Calculated properties

[r2SCAN] C49 titanium disilicide: G-modulus = 115 GPa, modulus of elasticity = 270 GPa; vs lab value: TiSi2 (C49, Cmcm): Young's modulus = 142 GPa (film, wafer curvature); TiSi2 (Fddd): shear modulus = 116.9 GPa (single crystal, Hill average of Nakamura's measured elastic constants)